Calculated properties

Within MACE-MPA-0 (machine-learned potential), sodium lithium thallium telluride (Na2LiTlTe3) [P4/mmm] is found to have a bulk modulus B0 of 24 GPa. Within MEAM (force field), FePd3 intermetallic [Pmmm] is found to have a bulk modulus B0 of 172 GPa. In experiments on FePd3 (atomically ordered cubic (Cu3Au type), Pm-3m), the bulk modulus is 188 GPa (single crystal, high-pressure single-crystal neutron diffraction). In8SbPAs6 [Cm] was studied in PET-MAD-S 1.6 (machine-learned potential), where its bulk modulus B0 equals 55 GPa. SnGe2SiO8 [Pm] was studied in DFT-PBEsol, where its bulk modulus B0 equals 234 GPa. ZrNbCN [P3m1] was studied in DFT-PBEsol, where its bulk modulus B0 equals 285 GPa. Cs4Ga3BSe12 [P1] was studied in SevenNet-0 (machine-learned potential), where its bulk modulus B0 equals 10 GPa. Al2AsSb [R3m] was studied in DFT-PBEsol, where its bulk modulus B0 equals 61 GPa. Within MACE-MPA-0+D3(BJ) (machine-learned potential), Bi4Sb4S6TeSe5 [Pm] is found to have a bulk modulus B0 of 34 GPa. LiCu2Cd [P63/mmc] was studied in PET-MAD-S 1.6 (machine-learned potential), where its bulk modulus B0 equals 69 GPa. Ru2CoNiAl4 intermetallic [Cmmm] was studied in DFT-PBEsol, where its bulk modulus B0 equals 198 GPa. rhenium molybdenum oxide (Re2MoO9) [P-3m1] was studied in PET-MAD-S 1.6 (machine-learned potential), where its bulk modulus B0 equals 234 GPa. Zn5Se3Te2 [Imm2] was studied in Stillinger-Weber (force field), where its bulk modulus B0 equals 76 GPa. zinc copper cobalt sulfide (ZnCuCo4S8) [F-43m] was studied in PET-OMat-S (machine-learned potential), where its bulk modulus B0 equals 101 GPa. Within DFT-PBEsol, lithium aluminum indium selenide (Li2AlInSe4) [I-4] is found to have a bulk modulus B0 of 37 GPa. Within MACE-MPA-0 (machine-learned potential), Al5Sb4As [I-4] is found to have a bulk modulus B0 of 55 GPa. Within PET-MAD-S 1.6 (machine-learned potential), Zn2AsI [P3m1] is found to have a bulk modulus B0 of 30 GPa. Ga2Al4P3Sb3 [Pm] was studied in DFT-PBEsol, where its bulk modulus B0 equals 66 GPa. Within DFT-PBEsol, lead hafnium zirconium oxide (Pb2HfZrO6) [P4/mmm] is found to have a bulk modulus B0 of 176 GPa. CdZnGeO4 [Pmma] was studied in MACE-MPA-0+D3(BJ) (machine-learned potential), where its bulk modulus B0 equals 148 GPa. Within PET-MAD-S 1.6 (machine-learned potential), Ti2SiGe [Pmmm] is found to have a bulk modulus B0 of 125 GPa. HfPb2Si3N8 [C2] was studied in PET-MAD-S 1.6 (machine-learned potential), where its bulk modulus B0 equals 149 GPa. Within DFT-PBEsol, Lu4IrCuZn2 intermetallic [R-3m] is found to have a bulk modulus B0 of 95 GPa. tungsten molybdenum silicide (W2MoSi6) [C222] was studied in SevenNet-l3i5 (machine-learned potential), where its bulk modulus B0 equals 209 GPa. beryllium zinc cadmium oxide (Be6ZnCdO8) [Imm2] was studied in MACE-MPA-0+D3(BJ) (machine-learned potential), where its bulk modulus B0 equals 149 GPa. Within PET-MAD-S 1.6 (machine-learned potential), Al2InF9 [P-3m1] is found to have a bulk modulus B0 of 118 GPa. Within PET-OMat-S (machine-learned potential), Ge3Si3N8 [P31c] is found to have a bulk modulus B0 of 190 GPa. MgZnSi2O6 [R3] was studied in SevenNet-0 (machine-learned potential), where its bulk modulus B0 equals 178 GPa. Within DFT-PBE, Sn4S5Se3 [R3m] is found to have a bulk modulus B0 of 34 GPa. Within MACE-MPA-0 (machine-learned potential), scandium indium gallium nitride (Sc2InGaN4) [I4/mmm] is found to have a bulk modulus B0 of 184 GPa. Within PET-OMAD-S (machine-learned potential), ScNbSi [Fmmm] is found to have a bulk modulus B0 of 121 GPa. magnesium zinc cadmium oxide (Mg2Zn3Cd3O8) [Pm] was studied in MACE-MPA-0+D3(BJ) (machine-learned potential), where its bulk modulus B0 equals 111 GPa. Within DFT-PBE, lanthanum hafnium zirconium oxide (La2HfZrO7) [Imma] is found to have a bulk modulus B0 of 159 GPa.